Formula & Space group & System & Functional & Remark & Result & observed \\
\hline
rhombohedral SrCa₂Sc₄O₉ (strontium calcium scandium oxide) & R32 & - & evGW0@r2SCAN & - & computed band gap 6.20 eV & - \\
cubic intermetallic SrCd₅ & F-43m & - & HSE06 hybrid DFT & - & computed band gap 0.00 eV & - \\
tetragonal CuAl₃P₂Se₂ & P-4m2 & - & PBEsol+U+SOC & - & volume 21.0 Å³ per atom & - \\
rhombohedral SnPbSi₄CGe₅ & R3 & - & DFT-LDA & - & density of states within about 0.4 eV of the Fermi level 0.207 states/eV per atom & - \\
orthorhombic CuScSnSe₄ (copper scandium tin selenide) & Imma & - & PET-OMat-S (machine-learned potential) & - & lowest optical phonon at the zone centre (negative if imaginary) 46.00 cm⁻¹ & - \\
tetragonal ordered Zr₀.₅Ti₀.₅Ir₂Cu & P4/mmm & - & r2SCAN meta-GGA & - & volume 14.4 Å³ per atom & - \\
AlSbSiS & P3m1 & - & sX-LDA & - & computed band gap 1.04 eV & - \\
Ba4SrCaN2Bi2 & Cmmm & - & SevenNet-0 (machine-learned potential) & - & formation energy -0.83 eV per atom & - \\
tetragonal Ir₂GaB₂ (iridium gallium boride) & I4/mmm & - & HSE06 hybrid DFT & - & computed band gap 0.00 eV & - \\
orthorhombic intermetallic Fe₃Ga & Immm & - & AM05 & - & density of states within about 0.2 eV of the Fermi level 0.755 states/eV per atom; mean Fermi velocity 3.001 10⁵ m/s; spin polarisation near the Fermi level -29.46 %; largest spin moment on one atom 2.279 μB & Fe3Ga (Fm-3m): ordered moment = 2.5 μB (for Fe) \\
rhombohedral Hf₂VS₆ (hafnium vanadium sulfide) & R-3 & - & r2SCAN+D3(BJ) & - & volume 20.5 Å³ per atom & - \\
monoclinic Ag₂YAsO₄ & P2/m & - & r2SCAN meta-GGA & - & density 6.732 g/cm³; mean distance to the nearest neighbour 2.258 Å; lattice constant a 5.765 Å; lattice constant b 3.333 Å; lattice constant c 6.185 Å; β of the conventional cell 113.0 ° & - \\
monoclinic FeCo₂Ge₄ (iron cobalt germanide) & C2/m & +2.4% biaxial strain in the (001) plane, other dimensions held & r2SCAN meta-GGA & - & density of states within about 0.2 eV of the Fermi level 0.340 states/eV per atom; spin polarisation near the Fermi level -21.72 %; largest spin moment on one atom 1.424 μB & - \\
orthorhombic intermetallic BaPd & Pnma & - & TM & doubtful: it includes the strain energy of another functional's geometry & formation energy -0.39 eV per atom & - \\
orthorhombic ordered PbHgSe₀.₅Te₁.₅ & Pmm2 & - & HSE06 hybrid DFT & - & computed band gap 0.00 eV & - \\
triclinic Ge₄RuP₄ & P1 & -2.25% uniaxial strain along [100] & MS2 & doubtful: the k-points may have missed a band edge, or a crossing of bands & hole mass (harmonic mean over directions) 0.379 m_e & - \\
rhombohedral barium zinc tungstate & R-3m & - & r2SCAN meta-GGA & - & volume 14.0 Å³ per atom & Ba2ZnWO6 (Fm-3m): volume = 13.37 Å³/atom (diffraction) \\
tetragonal YTi₂N₃ (yttrium titanium nitride) & I4/mmm & on the lattice of YZr2N3 & r2SCAN meta-GGA & - & density of states within about 0.2 eV of the Fermi level 0.446 states/eV per atom & - \\
tetragonal intermetallic Ni₃Co₄Al & P4/mmm & - & DFT-LDA & - & magnetic moment 0.93 μB per atom & - \\
monoclinic C₄H₈N₂Te₄ & C2/m & - & r2SCAN meta-GGA & - & computed band gap 0.00 eV & - \\
monoclinic intermetallic AuAg₄CuSn₄ & Pm & +1% biaxial strain in the (001) plane & MACE-MPA-0 (machine-learned potential) & - & energy relative to the unstrained cell 0.623 meV/atom; mean in-plane stress, positive in tension 0.455 GPa & - \\
trigonal ordered Hf₀.₇₅Ti₀.₂₅P & P3m1 & - & BEEF-vdW & doubtful: it includes the strain energy of another functional's geometry & energy relative to the P-6m2 structure -1.12 meV/atom & - \\
monoclinic gadolinium zirconate & C2/m & - & SevenNet-0+D3(BJ) (machine-learned potential) & - & formation energy -3.41 eV per atom & - \\
hexagonal intermetallic URhIn & P-62m & +1.5% biaxial strain in the (0001) plane & DFT (PBEsol) & - & volume 20.2 Å³ per atom & - \\